{"formula": "Zr2BC", "sg": "R-3m", "xc": "GGA-PBE", "unit cell dimension a [Å]": 3.358, "c lattice constant [Å]": 16.94}
{"formula": "rhombohedral C1 Ge1 Sn2", "sg": "R3m, #160", "xc": "PET-OMat-S (machine-learned potential)", "lowest q = 0 optical phonon frequency ν_opt (minus sign if imaginary) [cm-1]": 66.80}
{"formula": "trigonal Cl2 Cs1 Rb1(10-10) surface", "sg": "P-3m1, #164", "case": "8.0 Å slab", "xc": "GGA-PBE", "ionization energy [eV]": 6.24}
{"formula": "tetragonal B2 C1 La1 Rh2(1 0 0) surface", "sg": "I4/mmm, #139", "case": "5.8 Å slab", "xc": "GGA-PBEsol", "surface energy [J/m^2]": 2.07}
{"formula": "orthorhombic Mo1 Se4 W1", "sg": "Pmmn, #59", "case": "free-standing 2D crystal, 1L", "xc": "WC", "calculated E_gap [eV]": 1.51, "measured": "Mo0.5W0.5Se2 (monolayer, P63/mmc): optical gap 1.65 eV (monolayer, 12 K, photoluminescence)"}
{"formula": "CdHgCl4", "sg": "C2/m", "case": "sheet, 2 layers", "xc": "PET-OMat-S+D3(BJ) (machine-learned potential)", "cleaving energy [J/m^2]": 0.20}
{"formula": "tetragonal Ga1 In1 N2", "sg": "I-42d, #122", "case": "cadmium on the gallium site, sublattice concentration 1/8", "xc": "PET-OMat-S (machine-learned potential)", "ΔE_sub [eV]": 3.03}
{"formula": "HfZrSe4", "sg": "P21/m", "xc": "GGA-PBEsol", "remark": "doubtful: it includes the strain energy of another functional's geometry", "ΔEf [eV per atom]": -1.33}
{"formula": "tetragonal LaOCl", "sg": "P4/nmm", "case": "F substituting for Cl, 1 in 8", "xc": "GGA-PBE", "unit cell dimension a [Å]": 4.118, "c lattice constant [Å]": 6.981, "average distance from the impurity site to the 18 nearest atoms [Å]": 3.471, "atomic volume change ΔΩ/Ω0 [%]": -0.651}
{"formula": "AlB2-type TiB2", "sg": "P6/mmm", "case": "(11-20) surface, 9.1 Å film", "xc": "GGA-PBE", "calculated E_gap [eV]": 0.00, "measured": "bulk TiB2 (P6/mmm): band gap 0 eV (a metal, no gap)"}
{"formula": "rhombohedral C1 Ge4 Si3", "sg": "R3m, #160", "xc": "GFN1-xTB (tight binding)", "density of states N(E) averaged over approximately EF ± 0.4 eV [states/eV per atom]": 0.106}
{"formula": "cubic perovskite NaTaO3", "xc": "GGA-PBE", "atomic volume [Å³ per atom]": 12.4, "measured": "volume 12.15 Å³/atom (diffraction)"}